Simulation summary

Formula  Space group  Case  Functional  Theoretical band gap [eV]  lab value
LaGe  Cmcm, no. 63  -  DFT (PBE)  0.00  LaGe (Pnma): band gap 0 eV (a metal, no gap)
B20 CoSi  P2_13, no. 198  -0.5% biaxial strain parallel to (001)  DFT-LDA  0.00  -
Mo3ReS8  Imm2  +2.4% uniaxial strain along [100], other dimensions held  DFT-LDA  0.00  -
TiCrN2  P3m1  -  vdW-DF-cx  0.00  -